Calculations on Co3SnSi (P4/nmm) with r2SCAN meta-GGA (remark: the magnetic order is undecided) yield a largest atomic moment of 2.11 μB, a magnetisation of 0.69 T, a size of the spin polarisation at Fermi level of 30 % and a lead of parallel spins over the best other order of 4 meV per magnetic atom.
Calculations on ilmenite AgSbO3 (R-3) with r2SCAN+rVV10 yield a density of 6.77 g/cm³ and a cohesive energy of 4.08 eV/atom.
Calculations on VHoO4 (P2_1/c) with r2SCAN meta-GGA yield a density of 6.35 g/cm³ and an energy above competing phases of 86 meV/atom.
With r2SCAN+rVV10, we obtain for Mn5CP2 (Pmna) an energy of formation of -0.3 eV/atom.
Calculations on Pd3B2 (C2/m) with r2SCAN meta-GGA yield an energy of formation of -0.1 eV/atom.
With DFT (r2SCAN+U), we obtain for MnHgCu3SbO6 (C2) (start: r²SCAN+U) a band gap of the r2SCAN+U run from which G0W0 starts of 0.34 eV.
Calculations on TiAu2Si (Pnma) with r2SCAN meta-GGA yield a net moment of 0.0 μB/atom.
Calculations on MoCrN2 (P-1) with r2SCAN meta-GGA yield a volume of 9 Å³/atom.
With r2SCAN meta-GGA, we obtain for Re3C (R-3m) a bulk modulus of 391 GPa.
With r2SCAN meta-GGA, we obtain for PtYAs (P6_3/mmc) a bulk modulus of 121 GPa.
With HSE06 fit to orders, Monte Carlo, we obtain for VZrO3 (R3c) (transition: Néel) a Néel temperature by the fit to orders in HSE06 of 116 K.
With r2SCAN meta-GGA, we obtain for SnAuCu2 (Pmmn) a density of 11.68 g/cm³, an energy above competing phases of 73 meV/atom, a cohesive energy of 3.61 eV/atom and a states at Fermi level of 0.26 per eV per atom.
As measured, ZnO (P63mc) has a volume of 11.90 Å³/atom (298 K, diffraction). Calculations on rock-salt ZnO (Fm-3m) with r2SCAN meta-GGA yield a volume of 10 Å³/atom.
Calculations on InSiTe3 (R-3) (light: sun, lifetime: 1, gap: HSE06, bands: semilocal) with AMSET (on r2SCAN's bands) yield a mobility of electrons in the cell of 82.8 cm²/(V s) and a mobility of holes in the cell of 104.1 cm²/(V s).
With r2SCAN meta-GGA, we obtain for BeMgPN3 (Cc) a density of 3.21 g/cm³, an energy above competing phases of 16 meV/atom and a cohesive energy of 5.01 eV/atom.
With r2SCAN+U, we obtain for Cu5Nd4O11 (C2/m) an energy of formation of -2.2 eV/atom.
With r2SCAN meta-GGA, we obtain for Ba3N10 (C2/m) a net moment of 0.0 μB/atom.
With r2SCAN+rVV10, we obtain for Ag4Se (P-1) a volume of 20 Å³/atom.
Calculations on MoHf3Mn2N3 (Cmme) with r2SCAN meta-GGA yield a bulk modulus of 179 GPa.
Calculations on Li4BaTe3 (R-3m) with r2SCAN+rVV10 yield a volume of 28 Å³/atom.
Calculations on the (311) surface of Pd3Se4 (Fd-3m) with r2SCAN meta-GGA yield a work function of 5.4 eV.
Calculations on InZr3N5 (P63mc) with r2SCAN meta-GGA yield a net moment of 0.0 μB/atom.
With DD-RSH-CAM with spin-orbit coupling, we obtain for ordered Sc1.5In1.5NOF10 (P1) a computed band gap of 9.5 eV.
Experimentally, GaPO4 (trigonal, P3121) has a density of 3.567 g/cm³. Calculations on GaPO4 (I4_1) with r2SCAN meta-GGA yield a density of 3.25 g/cm³, an energy above competing phases of 233 meV/atom and a cohesive energy of 5.01 eV/atom.
With r2SCAN+rVV10, we obtain for BiLaSbO6 (P2_1/c) a density of 7.51 g/cm³, an energy above competing phases of 14 meV/atom and a cohesive energy of 5.10 eV/atom.
With r2SCAN meta-GGA, we obtain for CrTiC2 (P6_3/mmc) (no spin) an energy of formation of -0.4 eV/atom.
Calculations on MnHfSb (F-43m) with r2SCAN meta-GGA yield a volume of 20 Å³/atom.
Calculations on Re9Os9B2 (Pmm2) with r2SCAN meta-GGA yield an energy of formation of -0.1 eV/atom.
With DD-RSH-CAM with spin-orbit coupling, we obtain for AcS2 (C2/m) a computed band gap of 2.1 eV.
Experiment gives MgS (rock-salt, Fm-3m) an electronic permittivity of 5.11. Calculations on MgS (P42/mnm) with r2SCAN meta-GGA yield an electronic permittivity by r2SCAN of 3.62.
With PBEsol+DMFT at 600 K with a fixed double counting, paramagnetic, we obtain for Pd13S2 (P-1) a paramagnet's gap by DMFT of 0.0 eV, a mass enhancement by DMFT of 1.09, an electronic heat capacity coefficient γ by DMFT, per formula unit of 22.8 mJ/(mol K²), a largest instantaneous local moment along one axis by DMFT of 0.73 μB and a paramagnet's largest lasting local moment along one axis by DMFT of 0.05 μB.
Calculations on TaTi2GaO8 (P2/m) with DD-r2SCANH with spin-orbit coupling yield a computed band gap of 4.3 eV.